Calculated properties

Q: What does r2SCAN give for Sc3Al2N5 in C2/m?
A: The computed band-gap energy is 1.0 eV.

Q: What does r2SCAN give for the (112̄0) surface plane of ordered Cd₀.₅Zn₀.₅S₀.₅Se₀.₅ in P3m1, no. 156 (thickness t = 4.1 Å)?
A: The computed band-gap energy is 2.9 eV.
As measured, Cd0.5Zn0.5S0.5Se0.5 (wurtzite, P63mc) has a band gap of 2.45 eV (film, 300 K, optical transmission).

Q: What does HSE06 give for the (001) surface plane of rock-salt potassium chloride in Fm3̄m, no. 225 (thickness t = 15.6 Å)?
A: The computed band-gap energy is 6.2 eV.
In the lab, bulk KCl (Fm-3m) shows a band gap of 8.7 eV.

Task: estimate the WC result for ordered In₀.₅Ga₀.₅P in Cm, no. 8.
Answer: computed band-gap energy 0.7 eV
Measurements on In0.5Ga0.5P (phase not stated) find a band gap of 1.86 eV (lattice-matched to GaAs; varies with ordering).

Q: What does r2SCAN give for the (001) surface plane of Fe₂Mn in I4/mmm, no. 139 (thickness t = 15.9 Å) (remark: doubtful)?
A: The computed band-gap energy is 0.0 eV.

Task: estimate the HSE06 result for the (110) surface plane of boron nitride in F4̄3m, no. 216 (thickness t = 6.4 Å).
Answer: computed band-gap energy 3.6 eV
Experiment gives bulk BN (zincblende, F-43m) a band gap of 6.4 eV (300 K, indirect).

Q: What does PBE0+D3(BJ)-ATM give for the (112̄0) surface plane of ordered Cd₀.₂₅Zn₀.₇₅O in P3m1, no. 156 (thickness t = 8.4 Å)?
A: The computed band-gap energy is 3.1 eV.
Measurements on Cd0.25Zn0.75O (alloy, P63mc) find a band gap of 2.46 eV (film, near-band-edge luminescence).

Task: estimate the r2SCAN result for ordered Ge₀.₄Si₀.₆ in C2/m, no. 12.
Answer: computed band-gap energy 0.7 eV